compound  space group  case  method  remark  result  experiment
Bi₂Te  P3̄m1  -  DFT (r2SCAN)  doubtful: the gap is so narrow that the bands may be crossed or inverted  theoretical lowest direct band-gap energy E_dir 0.091 eV  -
NbCrGe  P-62m  -  TPSS  -  DOS within ~0.2 eV of EF 0.562 states/eV per atom  -
inverse spinel MgGa₂O₄  Imma  -2.4% axial strain in the [010] direction  PBE+D3(BJ)  -  electron band mass 0.27 m₀  -
CdZn₃O₄  Amm2  -  SevenNet-l3i5 (machine-learned potential)  without LO-TO splitting  highest optical phonon frequency at Γ 542 cm^-1  -
PbSiBr6  C2  on the lattice of PbSiCl6  PBE+D3(BJ)  -  mean nearest-neighbor separation 2.475 angstrom; average distance from the Br site to its first coordination shell 2.417 angstrom  -
Ti2SO  Imm2  -1% uniaxial strain along [100]  MACE-MPA-0 (machine-learned potential)  -  volume 13.5 Å^3/atom  -
YSc₂N₃  Cmcm  -  DFT-PBE  -  lowest Γ-point phonon frequency excluding acoustic modes (imaginary reported as negative) -53.87 cm^-1  -
LiMnGaF6  P321  -  PBE+U  -  largest local spin magnetic moment μ_spin 4.690 μ_B  -
GeMoN₂F₄  Amm2  -  PBE+D3(BJ)  -  cell parameter a 5.841 angstrom; ρ_calc 3.774 g cm⁻³; mean nearest-neighbor separation 1.771 angstrom  -
Ba₂MnMoO₆  Fm3̄m  -  PBE+U  -  net spin moment 0.49 Bohr magnetons per atom  -
Ni₃Ga₂Sn₂  Cm  -  r2SCAN+rVV10  doubtful: it includes the strain energy of another functional's geometry  formation energy per atom -0.23 eV per atom  -
ZrSnSe₄  P4̄m2  -  DFT-PBE  without LO-TO splitting  highest optical phonon frequency at Γ 222 cm^-1  -
Ta5MoC6  C2/m  -  DFT-PBEsol  -  formation energy per atom -0.55 eV per atom  -
LiAsO₂  R3̄m  -  MACE-MPA-0 (machine-learned potential)  -  bulk modulus B0 70 GPa  -
1T-PtSe₂  P3̄m1  -  PBE+D3(BJ)  -  DOS within ~0.2 eV of EF 0.243 states/eV per atom  -
AlGaV₂Se₈  C2  under biaxial strain of -0.75% in the (001) plane  PBE0+D3(BJ)-ATM  -  theoretical lowest direct band-gap energy E_dir 1.581 eV  -
Pb2SnTiO6  P4/mmm  -  vdW-DF2  doubtful: it includes the strain energy of another functional's geometry  formation energy per atom -2.04 eV per atom  -
Pb₂ZrSnO₆  P4mm  under biaxial strain of -0.75% in the (100) plane  DFT-PBEsol  -  elastic strain energy 1.618 meV/atom; mean in-plane normal stress in the tension-positive convention -2.211 GPa  -
YTi4Cu3O12  Im-3  -0.8% uniaxial strain along [111]  DFT-PBE  -  cell parameter a 7.465 angstrom; ρ_calc 5.294 g cm⁻³; mean nearest-neighbor separation 2.008 angstrom; shortest bond length from Cu to its first coordination sphere 2.007 angstrom; first-shell Cu bond distance (max.) 2.024 angstrom; mean transverse strain ε_trans 0.252 %  -
Ti8Al4CN3  P2/m  +3% biaxial strain in the (001) plane, other dimensions held  DFT-PBE  doubtful: the average over energy may be far from the value at the Fermi level itself, and can even change the other way  DOS within ~0.4 eV of EF 0.473 states/eV per atom  -
Cr₂I₂ClBr₃  -  sheet, both in-plane lattice constants changed by +0.5%  hybrid DFT (HSE06)  doubtful  E_vac − E_CBM 4.65 eV  -
1T-HfS₂  P3̄m1  under biaxial strain of +2% in the (0001) plane  PBE+D3(BJ)  without LO-TO splitting  highest optical phonon frequency at Γ 322 cm^-1  unstrained HfS2 (P-3m1): highest zone-centre phonon 338 cm⁻¹ (Raman at room temperature)
CdZn3S4  P3m1  -0.75% biaxial strain in the (10-10) plane  DFT (LDA)  -  elastic strain energy 0.903 meV/atom; mean in-plane normal stress in the tension-positive convention -0.958 GPa  -
RuCo₂Si₆  Immm  at a pressure of 5 GPa  DFT-PBEsol  -  first-shell Ru bond distance (max.) 2.414 angstrom; (V − V0)/V0 -2.412 %  -
Pt2GeSi  P21/m  -  PET-OMat-S (machine-learned potential)  without LO-TO splitting  highest optical phonon frequency at Γ 376 cm^-1  -
Mg2ZnO3  C2/m  C2/m order with 50% unlike pairs  MACE-MPA-0 (machine-learned potential)  -  volume 9.8 Å^3/atom  -
PbCdTe₂  R3̄m  -  hybrid DFT (HSE06)  doubtful: the gap is so narrow that the bands may be crossed or inverted  theoretical bandgap 0.13 eV  -
In₅GaN₆  Cm  -0.8% axial strain in the [001] direction  GFN1-xTB (tight binding)  -  elastic strain energy 0.250 meV/atom; uniaxial stress (tension positive) -0.601 GPa  -
GeSc₂TiO₆  R3  under biaxial strain of +2% in the (0001) plane  HSEsol  -  theoretical bandgap 2.71 eV  -
SiGe  Ama2  +1.6% axial strain in the [100] direction  DFT (LDA)  -  theoretical lowest direct band-gap energy E_dir 0.312 eV  -
ScPb₂SbO₆  P4/mmm  -  DFT (r2SCAN)  -  electron band mass 0.30 m₀  -
InGaZnO₄  R3m  under biaxial strain of +1.6% in the (0001) plane  DFT-PBE  -  volume 12.4 Å^3/atom  -